CdSiAs2 (I-42d), on the lattice of ZnSiAs2; LDA; theoretical lowest direct bandgap: 1.264 eV; vs experiment: unstrained CdSiAs2 (chalcopyrite, I-42d): band gap 1.6 eV (298 K)
hexagonal close-packed Ru, (11-20) plane strained biaxially by -3.6%, remaining dimensions unchanged; EAM (force field); strain energy: 302.9 meV per atom; average of the two in-plane principal stresses (tension taken as positive): -112.8 GPa
alpha-Ga4GeO8 (C2/m); HSE06@PBE; theoretical lowest direct bandgap: 3.715 eV
W2CrO9 (Cmmm); PET-MAD-S 1.6 (machine-learned potential) (remark: without LO-TO splitting); maximum zone-center phonon frequency (no LO-TO splitting): 921 1/cm
orthorhombic BaTiO3, uniaxial [010] strain of +3%; PBEsol; maximum distance from Ti to its first-shell neighbors: 2.254 angstrom; avg. transverse strain εT: -0.291 %
Sc3YAlN5 (R3m); PBE; formation energy from the elements: -1.62 eV/atom
baddeleyite-type NbNO (P21/c); PBE0@PBE; theoretical Eg: 3.71 eV; vs experiment: NbNO (P21/c): optical gap 2.1 eV (at an unstated temperature, on a film)
NbV3O8 (Cmmm), +4.5% shear, axes [001] and [100]; PBE; density of states within about 0.4 eV of the Fermi energy: 0.453 states/eV per atom; spin polarisation near the Fermi level: 92.46 %; largest on-site spin moment: 1.356 Bohr magnetons; strain energy: 7.274 meV per atom; shear stress σs: 4.893 GPa